Calculated properties

When Sc6Ru5Sn (Immm, no. 71) is calculated with PET-OMat-S (machine-learned potential) (remark: without LO-TO splitting), the highest Γ-point phonon frequency is 287 cm-1. When ZrTiNb2Mn8 (P3m1) is calculated with LAK (remark: doubtful: it includes the strain energy of another functional's geometry), the excess enthalpy over a mechanical mixture of P-3m1 ZrNbMn4 and P-3m1 TiNbMn4 is 245.3 meV per atom. When F substituting for O in rutile-type ZrO2 (P42/mnm) (12.5% F) is calculated with DFT-r2SCAN, the total magnetic moment per cell is 1 μB and the max. atomic spin moment ms is 0.355 μB. We ran DFT-r2SCAN on the (10-11) facet of hcp metallic silver (film 6.6 angstroms in thickness) and found that its average nearest-neighbour interatomic distance is 2.859 angstrom, its extent of the slab's atomic coordinates along the surface normal is 4.647 angstrom and its shortest interatomic distance is 2.846 angstrom. When the (110) facet of ZrSnTe4 (Imma, no. 74) (film 5.6 angstroms in thickness) is calculated with DFT-r2SCAN, the work function φ is 5.0 eV. When Co replacing Ni (Co(Ni)) in Ti3NiS6 (P-31c, no. 163) (1 out of 4) is calculated with SevenNet-l3i5 (machine-learned potential), the substitution energy E_sub is 0.0 eV. We ran DFT (LDA) on the (11-20) surface of Hf4InC2Sb (P-6m2) (6.7 Å film) and found that its density of states within about 0.2 eV of the Fermi energy is 0.574 states/eV per atom. We ran r2SCAN+D3(BJ) on the (010) surface of Ti3Sn (Cmcm) (10.4 Å film) and found that its E_surf is 2.1 J m-2. When a neutral Sn self-interstitial (Sn(i)) in Pb5SnS6 (C2/m, no. 12) (36-site supercell, all Δμ = 0 relative to the elemental phases) is calculated with DFT-r2SCAN, the formation energy is 2.5 eV. We ran HSE12s on LiO (Pnma) and found that its calculated smallest direct gap is 6.178 eV. In experiments on LiO (P63/mmc), the optical gap is 3.0 eV (powder, 295 K, UV/Vis diffuse reflectance). We ran DFT-HSE06 on Mg4Y5Zn (P4/mmm, no. 123) and found that its elastic stiffness coefficient c33 is 58.62 GPa, its elastic stiffness coefficient c44 is 47.41 GPa and its Poisson's ratio (Voigt–Reuss–Hill average) is 0.240. When a 2D slab of WSnS4 (C2/m, no. 12) (number of layers: 1) is calculated with DFT (LDA) (remark: doubtful: it includes the strain energy of another functional's geometry), the heat of formation is -0.4 eV atom⁻¹. When ZnTiN2 (I-42d) is calculated with B1WC, the calculated largest energy gap near the Fermi level is 2.809 eV and the calculated energy gap between occupied and unoccupied states is 2.809 eV. When FePd3Ni4 (I4/mmm, no. 139) is calculated with SOGGA, the net spin moment is 0.8 μB/atom. We ran DFT-HSE06 on the (10-10) facet of CaZnGe (P-62m, no. 189) (film 11.9 angstroms in thickness) (remark: doubtful: it includes the strain energy of another functional's geometry) and found that its E_surf is 1.1 J m-2. We ran optB88-vdW on the (001) facet of Sr2CuP2O8 (C2/m, no. 12) (film 18.8 angstroms in thickness) (remark: not the ground state; doubtful: it includes the strain energy of another functional's geometry) and found that its E_surf is 0.5 J m-2. We ran HSEsol on TaAu4 (I4/mmm) and found that its density of states within about 0.4 eV of the Fermi energy is 0.352 states/eV per atom. When the (001) surface of La2Ni3Si2 (C2/m) (11.9 Å film) is calculated with DFT-HSE06, the calculated electronic band gap is 0.0 eV. We ran DFT-r2SCAN on Cs3RbC4O4 (Amm2) and found that its volume is 21 Å^3/atom. When a neutral As self-interstitial (As(i)) in MoAs (molybdenum monoarsenide) (P3m1, no. 156) (As-rich limit, 36-atom supercell) is calculated with DFT-HSE06 (remark: doubtful: it includes the strain energy of another functional's geometry), the formation energy is 5.0 eV. We ran DFT-PBEsol on GaAl7As8 (Pmm2, no. 25) (remark: doubtful) and found that its effective mass of electrons is 0.33 m₀. We ran optB88-vdW on TaMo3S6Se2 (P-6m2) and found that its density of states within about 0.4 eV of the Fermi energy is 0.204 states/eV per atom. When the (11-20) facet of NaCuBrI (P3m1, no. 156) (film 10.8 angstroms in thickness) is calculated with DFT-PBEsol, the ionization potential (IP) is 4.5 eV. When a neutral Ti-on-Sb antisite defect (Ti(Sb)) in Zr3Ti3GaSb2 (P-62m, no. 189) (supercell size: 27 atoms) is calculated with DFT (LDA), the density of states within about 0.4 eV of the Fermi energy is 0.874 states/eV per atom.